Calculated properties

| formula | space group | system | lab value | method | volume [Å³/atom] |
|---|---|---|---|---|---|
| cubic Bi1 Nb3 | Pm-3n | - | - | r2SCAN meta-GGA | 19 |
| rhombohedral In5 N1 P4 | R3m | -3% [0001] uniaxial strain | - | GFN1-xTB (tight binding) | 24 |
| tetragonal Ag1 Ga1 Se4 Sn1 | I-4 | - | - | DFT-LDA | 25 |
| rhombohedral Si1 Zr5 | R32 | - | - | DFT (PBEsol) | 21 |
| tetragonal Ag2 K1 Sb1 Se4 | I-42m | (100) plane strained biaxially by +1% | - | HSE06 hybrid DFT | 30 |
| hexagonal titanium nitride (TiN) | P-6m2 | - | TiN (Fm-3m): volume = 9.49 Å³/atom (diffraction) | DFT-LDA | 9 |
| monoclinic lead sesquioxide (Pb2O3) | P21/c | - | volume = 15.28 Å³/atom (diffraction) | r2SCAN+rVV10 | 15 |
| Fe2CoIr6 | P-31m | +1.5% biaxial strain in the (0001) plane | - | PET-OMat-S (machine-learned potential) | 14 |
| cubic Nb2 Ta1 Ti1 | Fm-3m | - | - | r2SCAN meta-GGA | 18 |
| monoclinic C1 Si5 | Cm | - | - | N12 | 16 |
| orthorhombic Al1 As4 In4 P1 | Imm2 | - | - | SOGGA11 | 27 |
| Ta2TiC3 | P4/nmm | - | - | PET-OMat-S (machine-learned potential) | 11 |
| rhombohedral Ge5 S1 Te4 | R-3m | - | - | MACE-MPA-0 (machine-learned potential) | 26 |
| Sr4PN3 | Cm | - | - | DFT (PBEsol) | 24 |
| tetragonal Ti5 W1 Zn2 | I4/mmm | - | - | DFT (PBEsol) | 16 |
| monoclinic Cr1 Cu8 W1 | P2/m | - | - | vdW-DF3-opt1 | 12 |